GW (G0W0 from PBEsol) gives ordered Zr0.5Hf0.5O2 in P-4m2 (biaxially strained by -2% in the (001) plane) a calculated minimum direct energy gap of 6.151 eV.

revPBE gives TaCu in R-3m a ΔH_f of 0.26 eV per atom.

r2SCAN gives ordered Mg0.5Zn0.5Al2O4 in Cm ((001) biaxial strain, ε_∥ = +1.5%, ε_⊥ = 0) a ⟨σ_∥⟩ (tension positive) of 6.466 GPa.

PBEsol predicts that GeC3O8 in C2 has a harmonic mean of the directional hole effective masses of 2.056 m_0.

Measurements on CoAs2 (P21/c) find a volume of 15.42 Å³/atom (diffraction). WC predicts that cobalt diarsenide in Pnnm has a mean atomic volume of 15.4 A^3/atom.

In the lab, unstrained In2S3 (R-3c) shows a volume of 21.83 Å³/atom (diffraction). MACE-MPA-0 (machine-learned potential) predicts that corundum-type indium sulphide (biaxially strained by +2.4% in the (0001) plane) has a mean atomic volume of 23.2 A^3/atom.

PET-OMat-S (machine-learned potential) gives TiNbSiGe in Pmmm (+3% axial strain in the [001] direction) a mean atomic volume of 16.2 A^3/atom.

PET-OMAD-S (machine-learned potential) gives ordered Ba0.5Sr0.5CaSn in Pmn2_1 a lowest zone-center optical phonon frequency (negative if imaginary) of 53.22 cm^-1.

PBE gives Y3NiAlS7 in P6_3 (biaxially strained by +1% in the (0001) plane) (remark: doubtful) a strain energy per atom of 1.203 meV per atom.

PET-OMat-S (machine-learned potential) gives ordered Mg0.25Zn0.75S in P3m1 (biaxially strained by -0.75% in the (0001) plane) a strain energy per atom of 1.021 meV per atom and a ⟨σ_∥⟩ (tension positive) of -1.034 GPa.

PBE gives Al3FeCo2Ni2 in I4mm a magnetic moment per atom of 0.62 μB per atom.

When FePt (CuAuI type, P4/mmm) is measured, the ordered moment is 2.8 μB (for Fe, 300 K, atomically ordered). PBEsol gives FePt in R-3m (spins alternating (10-11) planes) a density of states N(E) averaged over approximately E_F ± 0.4 eV of 1.171 states/eV per atom, a highest spin magnetic moment among all atomic sites of 2.664 μ_B and a ΔE relative to the FM-initialized calculation of 85.92 meV per Fe atom.

MACE-MPA-0 (machine-learned potential) predicts that Ga3Sb2As in P3m1 has a mean atomic volume of 27.8 A^3/atom.

PBE+U predicts that BFN in P4/mmm (P4/mmm ordered phase, 67% dissimilar pairs) has a highest spin magnetic moment among all atomic sites of 4.304 μ_B.

PBEsol predicts that a two-dimensional crystal of NbWSe4 (ε_biax = +0.5% in plane) has an E_vac − E_F of 5.41 eV.

LDA gives In6ClBr5 in C2/m (remark: doubtful: it includes the strain energy of another functional's geometry) a ΔH_f of -0.84 eV per atom.

Experimentally, CaB6 (Pm-3m) has a Debye temperature of 700 K (diffraction, x-ray). PBE gives calcium hexaboride in Pm-3m a polycrystalline longitudinal sound velocity of 10.38 km/s, an isotropic aggregate V_S of 5.901 km/s and a Debye temperature Θ_D from the average sound velocity of 900.5 K.

r2SCAN predicts that V5CN4 in R-3m (biaxially strained by +2% in the (11-20) plane) has a mean atomic volume of 8.9 A^3/atom.

r2SCAN predicts that KLaHf2O6 in Amm2 (remark: without LO-TO splitting) has a highest Γ-point phonon frequency of 780 cm^-1.

r2SCAN predicts that CaLaBi2O6 in Fm-3m (remark: doubtful) has a density of states N(E) averaged over approximately E_F ± 0.2 eV of 0.368 states/eV per atom.

r2SCAN gives Pt3PdGe2Si2 in Pm (under 2 GPa) a maximum first-shell Si–neighbour separation r_max of 2.606 Å and a volumetric change of -1.190 %.

PBEsol gives Sr2BiTaO6 in Pmm2 a lattice parameter a of 3.968 Å, a unit-cell edge length b of 7.799 Å, a lattice parameter c of 5.383 Å, a calculated density of 6.590 g/cc and an average nearest-neighbor distance ⟨d_NN⟩ of 2.089 Å.

In the lab, unstrained SiO2 (phase not stated) shows a density of 2.65 g/cm³ (crystalline). PBE predicts that silicon dioxide in Pna2_1 (biaxially strained by +3% in the (001) plane) has a lattice parameter a of 5.287 Å, a unit-cell edge length b of 7.323 Å, a lattice parameter c of 5.072 Å, a calculated density of 2.032 g/cc, an average nearest-neighbor distance ⟨d_NN⟩ of 1.626 Å and a min. Si–1NN distance of 1.625 Å.

PBEsol predicts that InGa5As3Sb3 in Cm has a mean atomic volume of 26.4 A^3/atom.